{"compound": "HfMoCP", "space_group": "P3m1, trigonal", "method": "DFT-r2SCAN", "average volume per atom [Å^3/atom]": 13.7}
{"compound": "vacancy-ordered double perovskite Cs2SnCl6", "method": "DFT (LDA)", "remark": "doubtful", "hole conductivity effective mass (directional harmonic mean) [m_e]": 1.756}
{"compound": "omega-phase Ti", "method": "DFT (LDA)", "D(E) averaged from about 0.2 eV below to about 0.2 eV above EF [states/eV per atom]": 0.961, "mean Fermi speed [10⁵ m/s]": 2.457, "ΔE vs. HCP [meV atom⁻¹]": -22.28}
{"compound": "RuSe2", "space_group": "Pa-3, cubic", "method": "HSE06@PBE", "calculated minimum direct band gap [eV]": 1.109}
{"compound": "CaF2", "space_group": "Fm-3m, cubic", "system": "at 8 GPa", "method": "DFT-PBEsol", "calculated minimum direct band gap [eV]": 7.949, "experiment": "CaF2 (Fm-3m) at ambient pressure: smallest direct gap = 12.1 eV (far-UV reflectance)"}
{"compound": "AlBNAs", "space_group": "R3m, rhombohedral", "system": "-1% uniaxial strain along [0001]", "method": "PET-OMAD-S+D3(BJ) (machine-learned potential)", "average volume per atom [Å^3/atom]": 12.0}
{"compound": "LiPtGa2", "space_group": "Fm-3m, cubic", "method": "DFT (LDA)", "D(E) averaged from about 0.2 eV below to about 0.2 eV above EF [states/eV per atom]": 0.222, "mean Fermi speed [10⁵ m/s]": 10.80}
{"compound": "t-ZrO2", "system": "+3% uniaxial strain along [110]", "method": "DFT (LDA)", "E(ε) − E(0) [meV atom⁻¹]": 13.54, "uniaxial stress (tension positive) [GPa]": 13.20}
{"compound": "zincblende HgTe", "method": "PBEsol+D3(BJ)", "formation energy per atom [eV/atom]": -0.08, "experiment": "formation enthalpy = -33.89 kJ/mol"}
{"compound": "Mg2SSe", "space_group": "P3m1, trigonal", "method": "PW91", "calculated minimum direct band gap [eV]": 2.753}
{"compound": "AlB2-type YB2", "space_group": "P6/mmm", "method": "DFT-PBE", "D(E) averaged from about 0.2 eV below to about 0.2 eV above EF [states/eV per atom]": 0.321, "mean Fermi speed [10⁵ m/s]": 6.042}
{"compound": "ZrSiC2", "space_group": "P3m1, trigonal", "method": "WC", "formation energy per atom [eV/atom]": -0.05}
{"compound": "full-Heusler LiIrGa2", "method": "DFT-PBEsol", "compression modulus [GPa]": 140}
{"compound": "Lu", "space_group": "P63/mmc", "system": "at 1.5 GPa", "method": "DFT-PBEsol", "elastic Debye temperature θD [K]": 205.7, "experiment": "Lu (P63/mmc) at ambient pressure: Debye temperature = 166 K (approximate value)"}
{"compound": "Ga2AlSb3", "space_group": "Imm2, orthorhombic", "method": "PET-MAD-S 1.6+D3(BJ) (machine-learned potential)", "average volume per atom [Å^3/atom]": 28.6}
{"compound": "InAl3As4", "space_group": "P-43m, cubic", "method": "DFT-PBEsol", "remark": "without LO-TO splitting", "highest optical phonon frequency at Γ [cm-1]": 360}
{"compound": "rocksalt CaS", "space_group": "Fm-3m, cubic", "system": "at 2 GPa", "method": "PET-OMAD-S (machine-learned potential)", "average volume per atom [Å^3/atom]": 21.6, "experiment": "CaS (Fm-3m) at ambient pressure: volume = 23.03 Å³/atom (diffraction)"}
{"compound": "AlBN2", "space_group": "R3m", "system": "+1.6% biaxial strain in the (0001) plane", "method": "HSE06@PBE", "calculated minimum direct band gap [eV]": 5.389}
{"compound": "SiC", "space_group": "Cmmm, orthorhombic", "method": "DFT (LDA)", "formation energy per atom [eV/atom]": 0.36, "experiment": "SiC (phase not stated): formation enthalpy = -65.3 kJ/mol (298 K)"}
{"compound": "hcp Hf", "space_group": "P6_3/mmc, hexagonal", "system": "at 4.5 GPa", "method": "DFT-PBE", "lowest ω_opt(Γ) (< 0 if imaginary) [cm-1]": 84.34}
{"compound": "ZnO", "space_group": "F-43m, cubic", "system": "+3% biaxial strain in the (111) plane", "method": "GW (G₀W₀@PBE)", "calculated band-gap energy [eV]": 1.57, "experiment": "unstrained ZnO (zinc blende, F-43m): band gap = 3.27 eV"}
{"compound": "Ta2RuAg", "space_group": "I4/mmm, tetragonal", "method": "DFT-PBE", "D(E) averaged from about 0.2 eV below to about 0.2 eV above EF [states/eV per atom]": 0.714, "mean Fermi speed [10⁵ m/s]": 4.967}
{"compound": "GaAl2P2Sb", "space_group": "I-4m2, tetragonal", "method": "DFT-PBEsol", "lowest ω_opt(Γ) (< 0 if imaginary) [cm-1]": 70.50}
{"compound": "MgZnSe2", "space_group": "R-3m", "system": "-1% biaxial strain in the (0001) plane", "method": "DFT-PBEsol", "shear sound speed (polycrystalline) [km s⁻¹]": 2.728, "elastic Debye temperature θD [K]": 338.8}